Crystal & Symmetry & System & Method & Calculated E_gap [eV] & observed \\
\hline
RbAgHfTe3 & P21/m & (001) surface, 10.0 Å film & LAK & 1.10 & - \\
Sb2O3 & Pccn & - & GGA-PBEsol & 1.96 & optical gap = 3.3 eV (orthorhombic) \\
NaLiN₂O₆ & #148 & - & AM05 & 3.04 & - \\
Mg₃ZnSi₄N₈ & #1 & - & B3LYP & 5.73 & - \\
hafnium tetrachloride & #13 & - & vdW-DF-C09 & 3.77 & - \\
Zr₃CN₂ (101̄0) surface & #164 & 8.5 Å slab & RPBE & 0.00 & - \\
ordered Si₀.₅Ge₀.₅O₂ & #115 & - & r2SCAN meta-GGA & 3.52 & - \\
ordered Mg₀.₅Zn₀.₅O & #123 & - & GW (G0W0@PBE) & 3.22 & Mg0.5Zn0.5O (alloy, P63mc): band gap = 4.5 eV (film) \\